First-principles data

TM gives Hf2CB (I4_1/amd) an average volume per atom of 13.0 Å³ per atom.
MACE-MPA-0 (machine-learned potential) gives YPt3P (I4mm) an average volume per atom of 17.6 Å³ per atom.
HSE06 predicts that ScMnPb (P6_3/mmc) (remark: doubtful) has an average volume per atom of 21.9 Å³ per atom.
LDA gives BaSiCl4F2 (I4/mmm) an average volume per atom of 28.0 Å³ per atom.
r2SCAN gives Cd3Hg3Se2S4 (Cm) an average volume per atom of 26.8 Å³ per atom.
LDA gives NaAuF4 (I4/mcm) an average volume per atom of 12.6 Å³ per atom. Experiment gives it a volume of 13.90 Å³/atom (diffraction).
PBEsol gives Hf4TaW3Si4 (I-42m) an average volume per atom of 16.7 Å³ per atom.
PET-OMat-S (machine-learned potential) predicts that zinc-blende MgSe (F-43m) (+3% biaxial strain in the (001) plane) has an average volume per atom of 27.4 Å³ per atom.
r2SCAN gives Ta3VW4 (P4/mmm) an average volume per atom of 16.2 Å³ per atom.
LAK predicts that AlVO4 (F-43m) has an average volume per atom of 21.3 Å³ per atom.
HSE06 gives SiGe4C (P3m1) an average volume per atom of 18.7 Å³ per atom.
r2SCAN gives MgB2C2 (Pnnm) (pressurized to 5 GPa) an average volume per atom of 8.8 Å³ per atom.